Sr3AsClBr2 (P4/mmm), -1% biaxial strain in the (001) plane | DFT (PBEsol) | atomic volume: 32.3 A^3/atom
FeCuC5N6O (I4mm) | PET-OMat-S (machine-learned potential) | atomic volume: 20.0 A^3/atom
Nb₂SB MAX phase | PET-OMat-S (machine-learned potential) | atomic volume: 14.4 A^3/atom
Sc3NiZn2 (P-3m1), at 3 GPa | DFT (r2SCAN) | atomic volume: 17.0 A^3/atom
CuAlSSe (I2₁2₁2₁, no. 24) | DFT (PBEsol) | atomic volume: 19.7 A^3/atom
MgZrIrCo (P4/nmm, no. 129) | DFT (r2SCAN) | atomic volume: 16.0 A^3/atom
Cr₂VNb₂N₅ (P1, no. 1), Cm order | DFT (PBEsol) | atomic volume: 9.3 A^3/atom
CrNiGe (P6₃/mmc, no. 194) | DFT (r2SCAN) (remark: not the ground state; doubtful) | atomic volume: 13.0 A^3/atom
HfSe₃ (Cmcm, no. 63), +0.5% biaxial strain in the (010) plane | rev-vdW-DF2 | atomic volume: 23.9 A^3/atom
ordered K₀.₄Na₀.₆Br (C2/m, no. 12) | DFT (PBEsol) | atomic volume: 30.2 A^3/atom
Ga₃Al₄P₆Sb (R3m, no. 160) | DFT (PBEsol) | atomic volume: 21.3 A^3/atom
K₂TaSBr₅ (I4mm, no. 107) | hybrid DFT (HSE06) | atomic volume: 32.5 A^3/atom
AgIn₃ (Pmmn, no. 59) | DFT (PBEsol) | atomic volume: 22.9 A^3/atom
TaRhCu₄ (F4̄3m, no. 216) | r2SCAN-L | atomic volume: 12.8 A^3/atom
HgZnSeTe (P3m1) | SevenNet-0 (machine-learned potential) | atomic volume: 30.1 A^3/atom
Ti₂MoRh (P4/mmm, no. 123), P4/mmm order with 67% unlike pairs | MACE-MPA-0 (machine-learned potential) | atomic volume: 15.2 A^3/atom
Ti₄VGe₃ (I4/mcm, no. 140), -1.2% uniaxial strain along [110] | DFT (PBEsol) | atomic volume: 14.9 A^3/atom
LuBiC₃N₆ (R3, no. 146), -2% biaxial strain in the (0001) plane | DFT (PBEsol) | atomic volume: 15.8 A^3/atom
PbMgSn₂Te₄ (Cmmm, no. 65) | WC | atomic volume: 30.2 A^3/atom
CsRbLi2Te2 (P4mm) | DFT-LDA | atomic volume: 31.1 A^3/atom
wurtzite-derived BeSiN₂, +1.5% biaxial strain in the (001) plane | hybrid DFT (HSE06) | atomic volume: 8.5 A^3/atom [experiment: unstrained BeSiN2 (Pna21): volume 8.36 Å³/atom (diffraction)]
CO₂ (Pnma, no. 62) | rVV10 (remark: doubtful: two programs disagree under rVV10) | atomic volume: 14.0 A^3/atom [experiment: CO2 (Pa-3): volume 14.82 Å³/atom (150 K, diffraction)]
Na₂CuBr₄ (Cmmm, no. 65) | DFT (PBEsol) | atomic volume: 27.4 A^3/atom
Hg₃HfSe₂Br₆ (P2₁/c, no. 14) | DFT (r2SCAN) | atomic volume: 30.9 A^3/atom